DFT results

SnSc<sub>4</sub>Te<sub>7</sub> (space group P-3m1, #164); rVV10; lowest optical phonon at the zone centre (negative if imaginary) 15.80 cm⁻¹
MgB<sub>2</sub>GeN<sub>4</sub> (space group I-42m, #121), at 16 GPa; CHGNet 0.3.0 (machine-learned potential); volume 8 Å³/atom
InGa<sub>4</sub>P<sub>2</sub>As<sub>3</sub> (space group R3m, #160); GGA-PBEsol; bulk modulus 71 GPa
BaTaO<sub>3</sub> (space group Pm-3m, #221); DFT-LDA; volume 13 Å³/atom
MgZn<sub>3</sub>Te<sub>4</sub> (space group P-43m, #215), +3% biaxial strain parallel to (110), zero out-of-plane strain; GGA-PBEsol; lowest optical phonon at the zone centre (negative if imaginary) 55.91 cm⁻¹
Fr<sub>6</sub>H<sub>2</sub>BrCl<sub>3</sub> (space group Cm, #8), (100) in-plane biaxial strain of -1.5%; r2SCAN meta-GGA; lattice constant a 26.29 Å; lattice constant b 4.868 Å; lattice constant c 8.436 Å; density 4.958 g/cm³; mean distance to the nearest neighbour 3.439 Å; shortest distance from Cl to its first shell of neighbours 3.536 Å
TaNbPt2 (space group C2/m); vdW-DF2; calculated band gap 0.0 eV
InGaAlN<sub>3</sub> (space group P3m1, #156); GGA-PBEsol (remark: doubtful); hole mass (harmonic mean over directions) 0.381 m_e
Ag<sub>2</sub>PbSnCl<sub>6</sub> (space group R3, #146); HSE06 hybrid DFT; mean electron mass 0.88 m_e
Sr<sub>2</sub>CaTe<sub>3</sub> (space group P-3m1, #164); SOGGA (remark: without LO-TO splitting); top optical phonon 200 cm-1
ZrV2S4Se2 (space group P-3m1), -0.75% biaxial strain in the (0001) plane; r2SCAN+rVV10; net moment 0.2 μB/atom
Cs<sub>3</sub>TlIn<sub>2</sub>O<sub>6</sub> (space group C2/m, #12); MACE-MPA-0+D3(BJ) (machine-learned potential); energy of formation -1.5 eV/atom
ilmenite-type MgGeO3 (space group R-3); OFR2; volume 10 Å³/atom; vs lab value: volume 9.67 Å³/atom (diffraction)
Cd<sub>3</sub>HgTe<sub>4</sub> (space group R3m, #160), at 2 GPa; HSE12; calculated smallest direct gap 1.325 eV; vs lab value: Cd0.75Hg0.25Te (alloy, F-43m): optical gap 1.15 eV (film, electrodeposited as x = 0.72, annealed at 300 C with Hg loss, optical absorption)
ZrSn<sub>2</sub>SiO<sub>8</sub> (space group Cmm2, #35); GGA-PBEsol; transverse speed of sound in a polycrystal 4.206 km/s; elastic Debye temperature 624.6 K
Ga4AlP3As2 (space group R3m), +1.5% biaxial strain in the (10-10) plane; r2SCAN meta-GGA; lattice constant c 48.72 Å; density 4.191 g/cm³; mean distance to the nearest neighbour 2.396 Å; shortest distance from Ga to its first shell of neighbours 2.383 Å; longest distance from Ga to its first shell of neighbours 2.479 Å; strain normal to the (10-10) plane -0.817 %
lithium metasilicate (Li<sub>2</sub>SiO<sub>3</sub>) (space group Cc, #9); GGA-PBEsol; calculated smallest direct gap 5.293 eV
chalcopyrite zinc tin nitride (space group I-42d, #122), at 2.5 GPa; HSE06 hybrid DFT; calculated band gap 1.3 eV
Y<sub>2</sub>Ni<sub>2</sub>Al (space group Immm, #71); PBEsol+DMFT; largest lasting moment of a d shell in the paramagnet 0.051 μB; largest instantaneous moment of a d shell 1.002 μB; mass enhancement of the quasiparticles 1.139
Ge<sub>3</sub>N<sub>2</sub> (space group R-3m, #166); r2SCAN meta-GGA; energy of formation 0.6 eV/atom
In<sub>2</sub>Al<sub>3</sub>N<sub>5</sub> (space group R3m, #160), (0001) in-plane biaxial strain of +1%; HSE06 hybrid DFT; calculated smallest direct gap 2.134 eV
Cd<sub>5</sub>ZnSeS<sub>3</sub>Te<sub>2</sub> (space group Cm, #8); HSE06 hybrid DFT; volume 28 Å³/atom
LuGa<sub>2</sub>N<sub>3</sub> (space group Imm2, #44), with the lattice vectors of LuAl<sub>2</sub>N<sub>3</sub>; HSE06 hybrid DFT; lowest optical phonon at the zone centre (negative if imaginary) 108.8 cm⁻¹
CdI2-type nickel dioxide, +0.75% strain applied along the [1-100] axis; rev-vdW-DF2; lowest optical phonon at the zone centre (negative if imaginary) 484.1 cm⁻¹; mean lattice thermal conductivity at 300 K 194.0 W/(m K); lattice thermal conductivity across the c axis at 300 K 289.4 W/(m K); lattice thermal conductivity along the c axis at 300 K 3.135 W/(m K); mean lattice thermal conductivity at 300 K with a single isotope of each element 227.3 W/(m K)
CuInBi (space group P63mc); HSE06 hybrid DFT; lowest optical phonon at the zone centre (negative if imaginary) 34.72 cm⁻¹
SrCaCu2As2 (space group P-3m1); HSE06 hybrid DFT (remark: doubtful); calculated smallest direct gap 1.036 eV
Li2ZnGeTe2Se2 (space group P1); GGA-PBEsol; volume 26 Å³/atom
Zn<sub>2</sub>SnSiN<sub>4</sub> (space group I-4, #82); HSE06 hybrid DFT; calculated smallest direct gap 2.894 eV
Ga<sub>2</sub>BP<sub>3</sub> (space group P3m1, #156), (0001) in-plane biaxial strain of -0.75%; GGA-PBEsol (remark: without LO-TO splitting); top optical phonon 719 cm-1
NaAlPb<sub>2</sub>O<sub>6</sub> (space group R3, #146); PBEsol+D3 (remark: doubtful: it includes the strain energy of another functional's geometry); energy of formation -1.6 eV/atom
K2Li4BiSb (space group Pmm2); HISS; bulk modulus 17 GPa
La<sub>2</sub>GaNiO<sub>6</sub> (space group R-3, #148); PBEsol+SOC; net moment 0.1 μB/atom